Calculated properties

With PBE+D3(BJ), we obtain for WSSe (P-6m2) an elastic stiffness constant C33 of 66.96 GPa, an elastic stiffness constant C44 of 22.62 GPa and an isotropic Poisson ratio (VRH) of 0.193.
When GeTe (R3m) is measured, the Poisson's ratio is 0.27 (resonant ultrasound spectroscopy at room temperature), the longitudinal speed of sound is 3.3 km/s (polycrystal, resonant ultrasound spectroscopy), the transverse speed of sound is 1.8 km/s (polycrystal, resonant ultrasound spectroscopy) and the Debye temperature is 205 K (trigonal, distorted NaCl, calorimetric, 3-D Debye fit to heat capacity, 50 K to room temperature). With vdW-DF-cx, we obtain for rhombohedral GeTe an elastic stiffness constant C33 of 75.03 GPa, an elastic stiffness constant C44 of 55.17 GPa, an isotropic Poisson ratio (VRH) of 0.219, a polycrystalline longitudinal sound velocity of 4.189 km s⁻¹, a polycrystalline transverse sound velocity of 2.513 km s⁻¹ and a θ_D^el of 273.4 K.
With DFT (r2SCAN), we obtain for In3BP2As2 (R3m) an elastic stiffness constant C33 of 160.0 GPa, an elastic stiffness constant C44 of 30.35 GPa, an isotropic Poisson ratio (VRH) of 0.307, a H_V (empirical estimate) of 4.676 GPa, a polycrystalline longitudinal sound velocity of 4.712 km s⁻¹ and a polycrystalline transverse sound velocity of 2.487 km s⁻¹.
With DFT (PBEsol), we obtain for ScCu2GaO4 (P-3m1) an elastic stiffness constant C33 of 440.7 GPa, an elastic stiffness constant C44 of 22.87 GPa, an isotropic Poisson ratio (VRH) of 0.353, a polycrystalline longitudinal sound velocity of 6.400 km s⁻¹, a polycrystalline transverse sound velocity of 3.052 km s⁻¹ and a θ_D^el of 449.0 K.
Calculations on BP (P-6m2) with rev-vdW-DF2 yield an elastic stiffness constant C33 of 27.23 GPa and an elastic stiffness constant C44 of 6.31 GPa.
With PBE+D3(BJ), we obtain for ordered Sn0.5Si0.5S2 (P-4m2) an elastic stiffness constant C33 of 26.45 GPa, an elastic stiffness constant C44 of 12.02 GPa and an isotropic Poisson ratio (VRH) of 0.269.
With rVV10, we obtain for ordered W0.75Mo0.25Te2 (P-6m2) an elastic stiffness constant C33 of 50.86 GPa and an elastic stiffness constant C44 of 17.00 GPa.
Calculations on silver subfluoride (Ag2F) (P-3m1) with DFT (PBE) yield an elastic stiffness constant C33 of 183.7 GPa, an elastic stiffness constant C44 of 12.38 GPa, an isotropic Poisson ratio (VRH) of 0.397, a polycrystalline longitudinal sound velocity of 3.509 km s⁻¹, a polycrystalline transverse sound velocity of 1.449 km s⁻¹ and a θ_D^el of 195.8 K.